Computed values

With HSEsol, we obtain for HfPt2 (space group I4/mmm, #139) an atomic volume of 17 Å3/atom.
Calculations on Ta2TiB6 (space group P6/mmm) with GGA-PBEsol yield an elastic constant C33 of 505.1 GPa, an elastic constant C44 of 261.0 GPa, a Voigt-Reuss-Hill Poisson ratio ν_VRH of 0.181, a longitudinal acoustic velocity (polycrystalline average) of 7.960 km s⁻¹, a transverse wave speed c_T in a polycrystalline solid of 4.967 km s⁻¹ and a Debye characteristic temperature from elastic data of 788.8 K.
Calculations on Ba2GaTaO6 (space group Fm-3m) with r2SCAN meta-GGA (remark: doubtful) yield a CBM effective mass of 1.24 m_e.
With HSE06 hybrid DFT, we obtain for Li2MgBr4 (space group Cmmm, #65) (applied [100]–[001] shear of +2.25%) a calculated E_g (direct) of 5.818 eV, an E(ε) − E(0) of 0.329 meV/atom and a shear stress of 0.197 GPa.
Calculations on Na2Li2Zn2SeS3 (space group Cm) with GGA-PBEsol yield an average nearest-neighbor distance around Se (CN = 4) of 2.421 Å and an average nearest-neighbor distance around S (CN = 4) of 2.407 Å.
With v2-sregTM, we obtain for AgGa3As2Te2 (space group P-4m2) a calculated band-gap energy of 0.2 eV.
Calculations on rhombohedral Bi2Te3 (space group R-3m, #166) (+3% uniaxial deformation along [11-20]) with rVV10 yield an atomic volume of 36 Å3/atom. Experiment gives unstrained Bi2Te3 (R-3m) a volume of 33.95 Å³/atom (diffraction).
Calculations on NbRuIr (space group P63/mmc, #194) with HSE06 hybrid DFT yield a lowest zone-center optical phonon frequency (negative if imaginary) of 84.02 cm^-1.